Simulation summary

| Compound | Space group | Case | Method | Remark | Result | experimental value |
|---|---|---|---|---|---|---|
| Re2FeCu | Pmm2 | - | vdW-DF-cx | - | net magnetic moment μ 0.4 μB/atom | - |
| Li2PdAu | Fm-3m | - | LDA | - | enthalpy of formation -0.5 eV/atom | - |
| CO₄Sn | P2₁, monoclinic | - | RPBE+D3 | doubtful: it includes the strain energy of another functional's geometry | enthalpy of formation -1.1 eV/atom | - |
| RuSe₂ (ruthenium diselenide) | Pa3̄, cubic | - | AM05 | - | atomic volume 18 Å³/atom | volume = 17.41 Å³/atom (diffraction) |
| marcasite-type osmium diphosphide | Pnnm, orthorhombic | uniaxial strain ε = +2% along [100] | PBEsol | doubtful | static k value 31 | - |
| Co₃Fe₅ | Cmmm, orthorhombic | -1.5% isotropic strain within the (001) plane | PBE | - | calculated band gap 0.0 eV | - |
| hexagonal cadmium sulfide | - | - | rSCAN | - | hole effective mass (harmonic mean over directions) 0.390 m₀ | hole mass = 0.8 m_e (300 K) |
| CaAg4Sb2 | R-3m | - | MACE-MPA-0 (machine-learned potential) | - | atomic volume 23 Å³/atom | - |
| SrRuO3 | I4/mcm | -2.4% biaxial strain in the (001) plane | PBE | doubtful | electronic density of states near the Fermi level (within about 0.2 eV) 0.470 states/eV per atom; spin polarization ratio near the Fermi energy -21.84 %; elastic strain energy 13.91 meV per atom | - |
| Ni (nickel) | Fm3̄m, cubic | - | PBEsol | - | Debye temperature (elastic) 516.1 K | Debye temperature = 440 K (calorimetric, fit at T near theta/2) |
| Ge₄HfO₁₆Si₂Sn | C2/m, monoclinic | [001]–[010] shear strain: +3% | PBEsol | - | hole effective mass (harmonic mean over directions) 1.495 m₀; elastic strain energy 3.441 meV per atom; shear stress σs 3.769 GPa | - |
| Al₂As₃In₄Sb₃ | P3m1, trigonal | uniaxial strain ε = -1.6% along [112̄0] | PBEsol | - | lattice constant a 4.381 Å; unit-cell parameter c 21.47 Å; density 5.192 g cm⁻³; mean distance to the closest neighbouring atom 2.626 Å; minimum first-shell coordination distance d_min of Sb 2.661 Å; distance from antimony to the furthest atom in its first coordination sphere 2.831 Å | - |
| Mo2N | I41/amd | +1.2% biaxial strain in the (001) plane | CHGNet 0.3.0 (machine-learned potential) | - | atomic volume 12 Å³/atom | unstrained Mo2N (I41/amd): volume = 11.76 Å³/atom (diffraction) |
| Ni₂O₄Zn | Imma, orthorhombic | - | PBEsol | - | net magnetic moment μ 0.1 μB/atom | - |
| CrSe₄W | P6̄m2, hexagonal | - | LDA | - | hole effective mass (harmonic mean over directions) 1.398 m₀ | - |
| PbV₂O₆ (lead metavanadate) | Pnma, orthorhombic | - | PBEsol | - | calculated lowest direct bandgap 2.070 eV | band gap = 2.6 eV |